{"compound": "insizwaite (Bi2Pt)", "method": "DFT (PBE)", "formation energy per atom [eV per atom]": -0.2}
{"compound": "LuF3(10-10) surface", "space_group": "P-3m1, #164", "system": "d_slab = 6.7 Å", "method": "HSE06@PBE", "ionization energy [eV]": 11.3}
{"compound": "baddeleyite-type TiO2", "space_group": "P21/c", "method": "DFT (PBEsol)", "formation energy per atom [eV per atom]": -3.1, "measured": "TiO2 (rutile, P42/mnm): formation enthalpy = -944 kJ/mol (298 K)"}
{"compound": "2H-WS2", "space_group": "P63/mmc", "system": "sheet, 2 layers", "method": "HSE06 hybrid DFT", "calculated Eg [eV]": 2.1, "measured": "WS2 (single layer 1H, P63/mmc): band gap = 2.4 eV (monolayer, film)"}